According to r2SCAN meta-GGA, trigonal Al3InSbAs3 (P3m1) has a density ρ of 4.363 g cm⁻³, an average nearest-neighbor distance of 2.500 Å, a cell length a of 4.166 Å, a lattice parameter c of 13.73 Å and an average nearest-neighbor distance at the 4-coordinate Sb site of 2.659 Å.
At the DFT (PBEsol) level, tetragonal CaH2 (calcium hydride) (P4_2/mnm) shows a calculated direct band gap of 2.546 eV.
At the mBEEF level, tetragonal MnN (manganese mononitride) (I4/mmm) shows a near-Fermi-level density of states (DOS, window half-width ≈ 0.4 eV) of 0.301 states/eV per atom and a highest spin moment of any atom of 3.450 μ_B. When MnN (θ, tetragonally distorted rocksalt, I4/mmm) is measured, the ordered moment is 3.3 μB (for Mn, 298 K, neutron powder diffraction).
At the PET-OMAD-S (machine-learned potential) level, ZrTi5AlP2 (Amm2) (remark: without LO-TO splitting) shows an ω_max(Γ) of 457 1/cm.
At the AM05 level, orthorhombic FeNi3 (Pmmn) (-3% biaxial strain in the (001) plane) shows a near-E_F spin polarization of -57.82 % and a highest spin moment of any atom of 2.658 μ_B. Measurements on unstrained Fe0.25Ni0.75 (Pm-3m) find an ordered moment of 3.1 μB (single crystal, for Fe, 300 K, atomically ordered, neutron scattering).
According to DFT (PBEsol), BiNO2F6 (Cmmm) (remark: doubtful: it includes the strain energy of another functional's geometry) has an enthalpy of formation of -1.4 eV per atom.
According to DFT (PBEsol), cubic Al (aluminum) (Pa-3) has an atomic volume of 17 Å3/atom. Measurements on Al (Fm-3m) find a volume of 16.60 Å³/atom (diffraction).
According to MACE-MPA-0 (machine-learned potential), tetragonal GaMn2Ti (P4/mmm) has an enthalpy of formation of -0.3 eV per atom.
According to r2SCAN meta-GGA, orthorhombic In5Ag8Ni (Amm2) (at 20 GPa) has a cell length a of 4.449 Å, a lattice parameter b of 2.940 Å, a lattice parameter c of 34.21 Å, a density ρ of 11.10 g cm⁻³, an average nearest-neighbor distance of 2.739 Å and a shortest Ni–neighbor distance in the first coordination shell of 2.706 Å.
According to PET-MAD-S 1.6 (machine-learned potential), trigonal RaAs2O6 (P-31m) has an elastic stiffness constant C44 of 46.40 GPa, a VRH Poisson's ratio of 0.280, an isotropic aggregate V_P of 5.378 km/s, a S-wave velocity of the polycrystalline material of 2.972 km/s and a Debye temperature Θ_D from the average sound velocity of 409.0 K.
According to GAM, tetragonal Sn2InCo4Sb (I4/mmm) has a near-Fermi-level density of states (DOS, window half-width ≈ 0.2 eV) of 0.835 states/eV per atom.
According to PET-MAD-S 1.6 (machine-learned potential), orthorhombic B4NP2Sb (Pmm2) has an enthalpy of formation of 0.1 eV per atom.
According to DFT (PBEsol), tetragonal PdPt4FeSb (P4/mmm) has a near-Fermi-level density of states (DOS, window half-width ≈ 0.4 eV) of 0.602 states/eV per atom and a highest spin moment of any atom of 3.294 μ_B.
According to optB88-vdW, Ta2VSnSe8 (P3m1) (-3% uniaxial strain along [11-20], other dimensions held) has a near-Fermi-level density of states (DOS, window half-width ≈ 0.4 eV) of 0.484 states/eV per atom, a near-E_F spin polarization of 30.61 % and a highest spin moment of any atom of 1.361 μ_B.
At the r2SCAN+D3(BJ) level, C6H8N2O2Se (P21/c) (on the lattice of C6H8N2O2S) shows a calculated direct band gap of 2.996 eV.
At the r2SCAN meta-GGA level, LiAlPb2O6 (R3) shows a calculated band gap of 1.3 eV.
According to DFT (PBEsol), cubic perovskite SrNbO3 (Pm-3m) (-1% biaxial strain in the (001) plane) has a calculated band gap of 0.0 eV.
According to HSE06+D3(BJ), rhombohedral TaZrHfS6 (R3) (on the lattice of HfZrTaSe6) has a calculated band gap of 0.0 eV.
At the revTPSS level, Ti6SiC2F6 (P-31m) (remark: doubtful: it includes the strain energy of another functional's geometry) shows an enthalpy of formation of -2.0 eV per atom.
According to DFT (PBEsol), tetragonal Al4Ga3Ba2Ge (P-4m2) (remark: without LO-TO splitting) has an ω_max(Γ) of 291 1/cm.
At the PET-OMat-S (machine-learned potential) level, cubic Co2Pu (Fd-3m) shows an atomic volume of 14 Å3/atom. Experiment gives it a volume of 14.55 Å³/atom (diffraction).
According to SevenNet-0 (machine-learned potential), tetragonal NiCoCeAs2 (P4/nmm) (-2.4% uniaxial strain along [110]) has an energy relative to the unstrained structure of 2.177 meV per atom and a σ_uniaxial (tensile > 0) of -1.753 GPa.
At the MACE-MPA-0 (machine-learned potential) level, monoclinic CeNaKCl6 (Cm) shows an enthalpy of formation of -2.1 eV per atom.
According to DFT (PBEsol), Zr2Ti2Au (Cmmm) has an enthalpy of formation of -0.2 eV per atom.
According to PBEsol+DMFT, Co3Ni2Cu (C2/m) has a maximum long-time d-shell magnetic moment in the paramagnetic phase of 0.956 μ_B, a max. instantaneous d moment of 1.655 μ_B and a quasiparticle mass renormalisation of 2.421.
At the DFT (PBEsol) level, La4PdO7 (C2/m) shows an atomic volume of 15 Å3/atom. Experiment gives it a volume of 15.51 Å³/atom (diffraction).
According to rMS-RPBEl, monoclinic Pt2S2SeTe (P2_1/m) (at 2 GPa) has a near-Fermi-level density of states (DOS, window half-width ≈ 0.4 eV) of 0.250 states/eV per atom.
According to r2SCAN meta-GGA, tetragonal SnTiSe (P4/nmm) has a calculated band gap of 0.0 eV.
According to Hartree-Fock, rhombohedral SnMg3Se2Te2 (R3m) has a calculated direct band gap of 6.518 eV.
According to r2SCAN meta-GGA, orthorhombic ReRb3O4 (Imm2) (+2.4% uniaxial strain along [001]) has a median energy of optical transitions of 7.189 eV, an energy relative to the unstrained structure of 0.898 meV per atom and a σ_uniaxial (tensile > 0) of 0.666 GPa.
According to MS1, monoclinic ScInGe2O7 (C2) (remark: doubtful: it includes the strain energy of another functional's geometry) has an enthalpy of formation of -2.2 eV per atom.
At the HSE06+D3 level, monoclinic CCl3F3Si (C2/m) (at 1 GPa) shows a calculated band gap of 7.8 eV.